Computed values

GGA-PBEsol run on GaAsO4 in C2221 finished: volume = 15.0 Å³/atom; vs observed: GaAsO4 (P3121): volume 13.61 Å³/atom (173 K, diffraction)
GGA-PBEsol run on ZrGeO4 in No. 65, at 4 GPa finished: lowest optical phonon at the zone centre (negative if imaginary) = 106.4 cm⁻¹
M08-HX run on SrMg2PAs in P3m1, on the lattice of CaMg2PAs finished: computed band gap = 3.74 eV
vdW-DF2 run on LiI in P-3m1 finished: volume = 34.6 Å³/atom; vs observed: LiI (Fm-3m): volume 27.00 Å³/atom (diffraction)
HISS run on ordered Mg0.5Hg0.5S0.25Se0.75 in No. 156, under biaxial strain of -3% in the (10-10) plane finished: volume = 25.8 Å³/atom
HSE06 run on hcp Ag, [11-20], [0001] shear strain component = +1.5% finished: computed band gap = 0.00 eV; vs observed: unstrained Ag (Fm-3m): band gap 0 eV (a metal, no gap)
mBEEF run on CuRbCs4O2S in No. 123 finished: formation energy = -1.16 eV/atom
r²SCAN+D4 run on MgCa2O3 in No. 71 finished: mean electronic relative permittivity = 3.441, long-wavelength refractive index (mean over directions) = 1.855